compound & space group & system & measured & functional & remark & result \\
\hline
Ag2PbBr4 & C2/m & - & - & MS0 & - & E_f -0.6 eV/atom \\
ordered YIn₁.₅Ga₁.₅N₄ & P3m1, #156 & - & - & BLYP & - & hole effective mass (harmonic mean over directions) 0.400 mₑ \\
Nb4SiGeC2 & P-6m2 & - & - & PET-OMat-S (machine-learned potential) & - & C44 150.0 GPa; Poisson's ratio (Hill) 0.262; longitudinal wave velocity of the polycrystalline aggregate 6.878 km s⁻¹; aggregate shear-wave velocity V_S 3.904 km s⁻¹; Θ_D (elastic) 531.7 K \\
Br6 Cs1 In2 Y1 & R3, #146 & - & - & LDA & doubtful: it relaxed to a cell whose proportions differ from the given one's by over 8% & hole effective mass (harmonic mean over directions) 0.920 mₑ \\
O5 Sr4 Zn1 & I4, #79 & - & - & MACE-MPA-0 (machine-learned potential) & without LO-TO splitting & maximum zone-center phonon frequency (no LO-TO splitting) 385 1/cm \\
Mg5 Te6 Zn1 & P3̄1m, #162 & - & - & r²SCAN & - & calculated density 5.085 g/cm³; mean nearest-neighbor separation 2.942 angstrom; cell length a 7.261 angstrom; c 6.812 angstrom; mean separation ⟨d⟩ between magnesium and its 6 closest neighbors 2.966 angstrom; mean separation ⟨d⟩ between zinc and its 6 closest neighbors 2.925 angstrom \\
In6P5As & P-4m2 & - & - & r²SCAN & - & mean atomic volume 26 Å^3/atom \\
RbCu3SSe & P3m1 & - & - & PET-OMAD-S (machine-learned potential) & - & bulk modulus K 17 GPa \\
trigonal potassium hexahydridosilicate & - & - & - & r²SCAN & - & cell length a 5.336 angstrom; c 4.472 angstrom; calculated density 1.691 g/cm³; mean nearest-neighbor separation 1.848 angstrom \\
CsCl-type MnPd & - & - & MnPd (P4/mmm): ordered moment = 4.4 μB (for Mn, neutron diffraction) & HSE03 & not the ground state & electronic DOS in a window of about ±0.2 eV centered on the Fermi energy 0.408 states/eV per atom; degree of spin polarisation around E_F -28.88 %; maximum atom-resolved spin moment 4.490 μB \\
BaSrAg2Zn2 & P-3m1 & - & - & r²SCAN & - & E_f -0.3 eV/atom \\
B3 magnesium telluride & - & +2.4% axial strain along [001] at fixed cross-section & unstrained MgTe (F-43m): band gap = 3.5 eV (quoted in the Experimental column of Table 1) & HSE06 & - & computed minimum direct band gap 3.109 eV \\
Lu3 Ni2 Rh1 & P4/mmm, #123 & - & - & HSE12s & - & mean atomic volume 18 Å^3/atom \\
Al4 Cd1 P4 Te1 & R3m, #160 & +2% axial strain along [112̄0] at fixed cross-section & - & LDA & - & strain-induced change in total energy 3.633 meV atom⁻¹; longitudinal stress in uniaxial tension (+) or compression (−) 2.580 GPa \\
K1 Li1 S1 & P6₃/mmc, #194 & - & - & PBEsol & - & E_f -1.2 eV/atom \\
HfTiIr2Au2Ga2 & P-4m2 & - & - & SG4 & - & E_f -0.5 eV/atom \\
silver aluminum selenide & P4₂/m, #84 & - & - & PET-OMAD-S (machine-learned potential) & - & energy difference ΔE with respect to the I4̄2d phase 66.74 meV atom⁻¹ \\
Cd1 Ga1 Zr4 & I422, #97 & - & - & PBEsol & - & bulk modulus K 109 GPa \\
Bi2 O4 Sr1 & C2/m, #12 & under biaxial strain of -0.75% in the (100) plane & - & rVV10 & - & mean atomic volume 18 Å^3/atom \\
rhombohedral indium monoselenide & - & under biaxial strain of +2.4% in the (0001) plane & unstrained InSe (gamma (layered), R3m): highest zone-centre phonon = 227 cm⁻¹ (Raman) & PET-OMat-S+D3(BJ) (machine-learned potential) & without LO-TO splitting & maximum zone-center phonon frequency (no LO-TO splitting) 213 1/cm \\
Ag1 S1 Se1 Y1 & Cm, #8 & - & - & PBEsol & - & longitudinal wave velocity of the polycrystalline aggregate 3.851 km s⁻¹; aggregate shear-wave velocity V_S 1.968 km s⁻¹; Θ_D (elastic) 229.1 K \\
F6 Ra1 Rb1 & Pm3̄, #200 & uniaxial [001] strain of -1% & - & PBEsol & without LO-TO splitting & maximum zone-center phonon frequency (no LO-TO splitting) 328 1/cm \\
Gd3 O1 Sc1 & Pm3̄m, #221 & under biaxial strain of +2.4% in the (001) plane & - & HSE06 & not the ground state & mean atomic volume 25 Å^3/atom \\
MgRuGa & Cmcm & - & - & HSE06 & - & mean atomic volume 16 Å^3/atom \\
Ta2GaC & R3m & - & - & TM & - & electronic DOS in a window of about ±0.2 eV centered on the Fermi energy 0.342 states/eV per atom; Fermi-surface average of v_F 5.581 10⁵ m/s \\
Br1 Cl5 Mn1 Tl2 & I4mm, #107 & fixed Cs₂MnCl₅Br cell & - & HSE06 & - & maximum atom-resolved spin moment 3.291 μB \\
SrCdCu4O6 & Pmm2 & - & - & r²SCAN & - & longest Cd–neighbour distance in the first coordination sphere 2.569 angstrom \\
Y2Ir2Cd & Immm & - & - & PBEsol & - & E_f -0.7 eV/atom \\
Cu2 Mg1 Ta1 & P4/mmm, #123 & - & - & LDA & doubtful: it includes the strain energy of another functional's geometry & E_f 0.0 eV/atom \\
ordered Ge₀.₅Si₀.₅O₂ & Cmmm, #65 & pressure: 4 GPa & - & WC & - & mean atomic volume 9 Å^3/atom \\
Sr2ThLi2Se5 & C2/m & - & - & PBEsol & - & aggregate shear-wave velocity V_S 2.114 km s⁻¹; Θ_D (elastic) 238.3 K \\
ordered Nb₀.₅Ta₀.₅ & Cmmm, #65 & fixed NbMo cell & unstrained Nb0.5Ta0.5 (alloy, Im-3m): resistivity = 16.66 μΩ cm (300 K, drawn wire) & PBEsol & - & resistivity ρ at 300 K 12 μΩ-cm \\